Calculated properties

Task: estimate the HSE06 result for CdBe3S4 (R3m).
Answer: calculated least direct gap 3.05 eV

Task: estimate the HSE06 result for inverse spinel magnesium orthostannate (No. 74).
Answer: calculated least direct gap 4.53 eV, density 4.77 g/cm³ and energy above competing phases 10 meV/atom
When Mg2SnO4 (Fd-3m) is measured, the density is 4.74 g/cm³.

Q: What does HSE06 give for SrGa2As2O7 (No. 155)?
A: The calculated least direct gap is 5.52 eV and the calculated band gap with spin-orbit coupling is 5.37 eV.

Task: estimate the HSE06 result for ordered ZnSn0.5Si0.5N2 (No. 31).
Answer: calculated least direct gap 2.56 eV

Task: estimate the r2SCANh result for aluminum nitride.
Answer: calculated least direct gap 5.67 eV, density 3.29 g/cm³ and energy above competing phases -1648 meV/atom
Experiment gives AlN (P63mc) a band gap of 6.3 eV (wurtzite, 298 K) and a density of 3.26 g/cm³ (wurtzite, 300 K).

Q: What does HSE06 give for K2SiAs2 (No. 72)?
A: The calculated least direct gap is 2.09 eV.

Q: What does HSE06 give for MgFeCr4O8 (No. 216)?
A: The calculated least direct gap is 2.72 eV.

Q: What does HSE06 give for monocalcium aluminate (No. 14)?
A: The calculated least direct gap is 6.26 eV, the density is 2.98 g/cm³ and the energy above competing phases is 1 meV/atom.
Measurements on it find a density of 2.98 g/cm³.

Task: estimate the HSE06 result for thortveitite (Sc2Si2O7) (C2/m).
Answer: calculated least direct gap 6.62 eV

Q: What does HSE06 give for Sr2PdO3 (Immm)?
A: The calculated least direct gap is 2.29 eV.

Task: estimate the HSE06 result for Li2Fe3F8 (No. 2).
Answer: calculated least direct gap 3.82 eV, density 3.76 g/cm³ and energy above competing phases 26 meV/atom

Q: What does HSE06 give for YAuS2 (P63/mmc)?
A: The calculated least direct gap is 3.09 eV.

Task: estimate the HSE06+D3 result for 4H-tin disulfide (No. 186).
Answer: calculated least direct gap 2.37 eV, calculated band gap with spin-orbit coupling 2.00 eV, density 4.64 g/cm³ and energy above competing phases -81 meV/atom
As measured, it has a band gap of 2.22 eV (4-layer polytype, optical absorption). As measured, SnS2 (CdI2 type (C6), P-3m1) has a smallest direct gap of 2.88 eV (direct transition, optical absorption). As measured, SnS2 (P-3m1) has a density of 4.6 g/cm³ (specific gravity relative to water).

Task: estimate the HSE06 result for Sr2Ca2Bi2O (I4/mmm).
Answer: calculated least direct gap 1.48 eV, density 5.69 g/cm³ and energy above competing phases -49 meV/atom

Q: What does HSE06 give for Tl2SnS3 (No. 63)?
A: The calculated least direct gap is 1.70 eV, the calculated band gap with spin-orbit coupling is 1.54 eV, the density is 5.91 g/cm³ and the energy above competing phases is 9 meV/atom.
As measured, Tl2SnS3 (monoclinic, C2/m) has a band gap of 1.44 eV and a density of 6.3 g/cm³ (calculated from lattice parameters, X-ray density).

Q: What does HSE06 give for In5P3S3 (No. 25)?
A: The calculated least direct gap is 1.73 eV.